DFT results

DFT-r2SCAN gives VNbN2 (P-6m2) an ab-plane ρ × λ of 23.63 10⁻¹⁶ Ω m² and a (ρλ)_c of 19.17 10⁻¹⁶ Ω m². DFT-PBE gives CsCl-type MgSc a formation energy per atom of 0.0 eV/atom. DFT-PBEsol gives rutile MgF$_{2}$ (P4$_{2}$/mnm, tetragonal) a volume of 11 Å3/atom. Experiment gives MgF2 (P42/mnm) a volume of 10.87 Å³/atom (diffraction). PET-OMAD-S (machine-learned potential) predicts that rock-salt NaF (Fm-3m) (at 6 GPa) has an incompressibility of 73 GPa. Measurements on NaF (Fm-3m) at ambient pressure find a bulk modulus of 48.5 GPa. vdW-DF-cx predicts that InP has a computed minimum direct band gap of 0.535 eV. Experimentally, InP (F-43m) has a band gap of 1.34 eV (zincblende, 300 K, direct). WC gives Rh$_{4}$AlZn$_{3}$ (Im-3m, cubic) an average DOS within approximately ±0.4 eV of the Fermi level of 0.562 states/eV per atom. DFT-PBEsol gives rock-salt BaTe (Fm-3m) (+1% biaxial strain in the (110) plane) a computed minimum direct band gap of 1.761 eV. DFT-PBEsol predicts that LaSi$_{2}$ (I4/mmm, tetragonal) has an average DOS within approximately ±0.2 eV of the Fermi level of 0.487 states/eV per atom and an average v$_{F}$ of 6.450 10⁵ m/s. DFT-PBEsol gives hexagonal TaB$_{2}$ (pressure: 3 GPa) a volume of 9 Å3/atom. In experiments on TaB2 (P6/mmm) at ambient pressure, the volume is 8.81 Å³/atom (diffraction). PET-OMat-S (machine-learned potential) predicts that ScAlN$_{2}$ (P-4m2, tetragonal) (biaxial ε$_{∥}$ = +1.5%, (100) plane) has a strain energy per atom of 5.614 meV per atom and a mean biaxial stress (tension positive) of 4.692 GPa. DFT-PBE predicts that CaZnC2O6 (R-3) has a volume of 11 Å3/atom. DFT-PBEsol predicts that AgBiTe$_{2}$ (R-3m, rhombohedral) has a volume of 28 Å3/atom. Experimentally, AgBiTe2 (P-3m1) has a volume of 29.89 Å³/atom (diffraction).